Calculated properties

| Compound | Symmetry | System | experiment | Theory | Remark | Result |
|---|---|---|---|---|---|---|
| AuPdSn$_2$ | P-3m1 | Ge replacing Pd (Ge$_\text{Pd}$), 1 in 9 | - | optB88-vdW | - | electronic DOS in a window of about ±0.4 eV centered on the Fermi energy 0.417 states/eV per atom |
| ZrO2 | P42/nmc | P substituting for O, 1 in 16 | - | SCAN | - | net μ$_{spin}$ per cell 1 μB; maximum site-projected spin moment 0.288 μB |
| A15 Mo3Os | Pm-3n | neutral O interstitial, 32-atom cell, Os-rich | - | r²SCAN+D3(BJ)-ATM | - | E$_{form}$ -0.17 eV |
| TiMoSeTe$_3$ | P3m1 | neutral missing Ti atom (v$_\text{Ti}$), 24-atom cell | - | r²SCANh | doubtful: the moment doesn't fit the electron count, so bands are partly filled on this k-mesh | calculated energy of the lowest unoccupied state relative to the highest occupied state 0.000 eV; net μ$_{spin}$ per cell 1.5 μB; maximum site-projected spin moment 0.169 μB |
| Mo2SSeTe2 | P3m1 | neutral Cu interstitial, 24-atom cell | - | rSCAN | - | calculated largest E$_g$ near the Fermi energy 0.329 eV; calculated energy of the lowest unoccupied state relative to the highest occupied state 0.000 eV |
| CoPt | - | film with its surfaces parallel to the (001) planes, about 9 Å thick ({10-10} on the underlying hexagonal axes), with Fe for the outermost Pt | - | DFT (PBE) | - | net spin moment 1.69 Bohr magnetons per atom |
| Ba$_2$ZrNbO$_6$ | P4/mmm | F replacing O (F$_\text{O}$) (next to 2 Nb), 1 in 24 | - | DFT (PBE) | - | lattice parameter along the a axis 4.191 Å; c lattice constant 8.351 Å; mean dopant–neighbour distance over the 2 closest atoms 2.237 Å; relative variation of the volume per atom 0.744 % |
| Sr$_2$Cu$_2$SiGe | Pmm2 | neutral Si self-interstitial (Si$_\text{i}$), 24-atom cell | - | DFT (PBEsol) | - | electronic DOS in a window of about ±0.4 eV centered on the Fermi energy 0.468 states/eV per atom |
| HfTe$_2$ | P-3m1 | - | - | DFT-LDA | - | electronic DOS in a window of about ±0.4 eV centered on the Fermi energy 0.289 states/eV per atom |
| InGa2P3 | Cmc21 | (110) surface, 3.9 Å film | - | HSE06@PBE | - | E$_{vac}$ − E$_{VBM}$ 6.14 eV |
| Sb4SeS5 | - | sheet | - | r2SCAN meta-GGA | doubtful | electron affinity χ 4.77 eV |
| ZrTiSi$_2$ | Pmn2$_1$ | - | - | DFT (PBE) | - | lowest zone-centre optic mode frequency (negative when imaginary) 155.8 cm-1 |
| HfSiTe$_4$ | Cmc2$_1$ | (110) slab, 11.4 Å film | - | HSE06 hybrid DFT | - | E$_{vac}$ − E$_{VBM}$ 5.07 eV |
| alpha-quartz SiO$_2$ | P3$_1$21 | neutral O self-interstitial (O$_\text{i}$), 27-atom cell | undoped SiO2 (α-quartz, P3121): band gap 8.9 eV | HSE06@PBE | - | calculated largest E$_g$ near the Fermi energy 7.109 eV; calculated energy of the lowest unoccupied state relative to the highest occupied state 7.109 eV |
| Hf2CN | R-3m | - | - | DFT (PBEsol) | - | formation energy per atom -1.57 eV atom⁻¹ |
| ilmenite-type MgSnO$_3$ | R-3 | (11-20) slab, 10.5 Å film | MgSnO3 (phase not stated): optical gap 3.38 eV (film, direct allowed, spray-deposited from 1:1 Mg:Sn solution, annealed at 500 C, Tauc plot) | HSE06@PBE | - | calculated VBM–CBM gap 3.08 eV |
| Si2CGe | R3m | (11-20) surface, 10.1 Å film | - | DFT (PBEsol) | doubtful: the cells may differ in a second way, such as a distortion that only some of them made, so their differences needn't come from the stated change | surface energy 0.56 J m⁻² |
| monoclinic HfO$_2$ | - | (001) slab, 7.8 Å film | HfO2 (phase not stated): electron affinity 2.7 eV | HSE03 | doubtful: the cells may differ in a second way, such as a distortion that only some of them made, so their differences needn't come from the stated change | electron affinity χ 2.66 eV |
| Sn$_2$Ge$_3$Si$_3$ | P3m1 | Ga replacing Ge (Ga$_\text{Ge}$) (site 3 of 3), 1 in 12 | - | PET-OMat-S (machine-learned potential) | - | substitution energy E$_{sub}$ 0.17 eV |
| SbAs | R3m | (11-20) slab, 10.1 Å film | bulk SbAs (R3m): band gap 0 eV (metallic, no gap) | r²SCAN+D4 | - | calculated VBM–CBM gap 0.25 eV |
| Mo2AsP | Pmn21 | (100) surface, 5.0 Å film | - | r2SCAN meta-GGA | - | electron work function 4.64 eV |
| InGaSb2 | C222 | - | - | DFT (PBEsol) | - | formation energy per atom 0.02 eV atom⁻¹ |
| WMoSi4 | - | (100) film, about 8 Å thick ({001} on the underlying tetragonal axes), with Al for the outermost Si | - | AM05 | - | calculated VBM–CBM gap 0.00 eV |
| SbI$_3$Cl$_3$F$_5$ | P1 | - | - | PBE+D3(BJ) | - | D$_{calc}$ 3.607 g/cm^3; average nearest-neighbour interatomic distance 2.139 Å; lattice parameter along the a axis 6.260 Å; b-axis lattice constant 6.337 Å; c lattice constant 8.210 Å; mean Cl NN distance 2.353 Å |
| 4H-Ge | P6$_3$/mmc | (10-10) slab, 6.9 Å film, hydrogen-capped | - | HSE06 hybrid DFT | - | E$_{vac}$ − E$_{VBM}$ 4.84 eV |
| LaPdGa$_3$ | I-4m2 | (100) slab, 4.2 Å film | - | DFT-LDA | - | surface energy 1.29 J m⁻² |
| NbWMo2Ge4Si4 | P1 | - | - | revTPSS | - | electronic DOS in a window of about ±0.4 eV centered on the Fermi energy 0.268 states/eV per atom |
| LiC | Immm | (010) slab, 12.1 Å film | - | HSE06@PBE | - | calculated smallest direct gap 4.102 eV |
| InS | P-6m2 | two-dimensional crystal, 2 layers | bulk InS (Pnnm): band gap 1.9 eV (single crystal, 300 K, optical measurements) | DFT-LDA | - | calculated VBM–CBM gap 1.19 eV |
| MnBi2Te4 | R-3m | sheet, 1 layer | - | PBE+U | - | net spin moment 0.71 Bohr magnetons per atom |
| Zr$_2$Te$_3$Se | - | two-dimensional crystal | - | DFT (PBEsol) | - | formation energy per atom -0.96 eV atom⁻¹ |
| AlGa$_3$N$_4$ | P-43m | - | - | r2SCAN meta-GGA | doubtful: it includes the strain energy of another functional's geometry | energy relative to the composition-weighted average of GaN and AlN in their F-43m forms 0.279 meV per atom |